## La₂OSe₂(100) surface [Cmc2₁], film thickness 8.3 Å
HISS+SOC results
calculated minimum direct band gap: 2.954 eV

## Y2Sb [I4/mmm], Bi substituting for Sb, 1 in 10
v2-sregTM results
mean density of states in a window of roughly ±0.4 eV centred on EF: 1.069 states/eV per atom

## KHO(010) surface [P2₁/c], film thickness 7.9 Å
HSEsol results
remark: doubtful: it includes the strain energy of another functional's geometry
surface formation energy: 0.4 J/m²

## Ag₆Cu₃AlIn₂ [C2/m]
BLYP results
calculated bandgap: 0.0 eV

## Co₃Pd [I4/mmm]
EAM (force field) results
second-order elastic constant C44: 87.43 GPa
νH: 0.356

## TlAsS₂ [P1̄], two-dimensional crystal, 1L nanosheet
rev-vdW-DF2 results
electron band mass: 0.74 mₑ

## Rb7Au5O2 [Immm]
PBEsol results
remark: doubtful: this method may have relaxed the cell to another structure than the given one
lattice parameter a: 5.305 Å
cell length b: 9.867 Å
observed: a = 5.685, b = 9.328, c = 16.647 Å (diffraction, on the paper's own axes)

## BaPtZn [P6₃/mmc]
PBEsol results
bulk modulus K: 60 GPa

## Pb₄STe₃ [C2/m]
HSE06@PBE results
calculated minimum direct band gap: 1.051 eV

## SrPdF6 [R-3], neutral Sr interstitial, 32-atom cell
r²SCAN results
total spin moment ms of the cell: 2 μB
largest single-site spin moment (m_max): 1.476 μB

## chalcopyrite silver aluminum sulfide [I4̄2d], lead incorporated on the silver sublattice, substituted fraction x = 1/8
optPBE-vdW results
remark: doubtful: it includes the strain energy of another functional's geometry
ΔE_sub: 1.6 eV

## InAl₂P₂As(010) surface [Cm], film thickness 4.0 Å
PBEsol results
EA: 3.8 eV

## YZrBi [P4/nmm], (100) surface, 4.3 Å film
MACE-MPA-0 (machine-learned potential) results
surface formation energy: 1.0 J/m²

## Fe₂GeO₅(001) surface [Cmcm], film thickness 14.2 Å
HSE06 results
EA: 6.0 eV

## barium disilicide [P6/mmm], zinc incorporated on the silicon sublattice, substituted fraction x = 1/24
r²SCAN results
mean density of states in a window of roughly ±0.4 eV centred on EF: 0.446 states/eV per atom

## Cu₃Ag₂Al₄ [Imm2]
PET-OMat-S (machine-learned potential) results
formation energy: -0.1 eV/atom

## bcc tantalum(001) surface, film thickness 14.8 Å
r²SCAN results
mean nearest-neighbour (NN) spacing: 2.806 Å
film thickness t from the outermost nuclear positions: 12.84 Å
minimum interatomic distance: 2.744 Å

## Rh₅Ge₃, slab model of the (100) surface, ~14 Å thick, outermost Rh replaced by Au
optPBE-vdW results
mean density of states in a window of roughly ±0.2 eV centred on EF: 0.531 states/eV per atom

## BaRhSbO6 [P312]
r²SCAN results
largest single-site spin moment (m_max): 0.998 μB

## face-centered cubic thulium(001) surface, film thickness 7.5 Å
r²SCAN results
mean density of states in a window of roughly ±0.2 eV centred on EF: 5.731 states/eV per atom
spin polarization around the Fermi energy: -74.20 %
largest single-site spin moment (m_max): 1.819 μB

## Sr₂SbBr(100) surface [I4₁/amd], film thickness 9.7 Å
HSE06 results
surface formation energy: 0.3 J/m²

## CsBH4 [F-43m], (001) surface, 10.8 Å film
HISS results
VBM depth below vacuum: 7.8 eV

## LaY₂In₃(110) surface [P4/mmm], film thickness 8.0 Å
PBEsol results
remark: doubtful: the cells may differ in a second way, such as a distortion that only some of them made, so their differences needn't come from the stated change
workfunction: 3.6 eV

## La2Ti2O7, (110) film, about 12 Å thick (on the ordered crystal's own axes), with S for the outermost O
HISS results
EA: 2.7 eV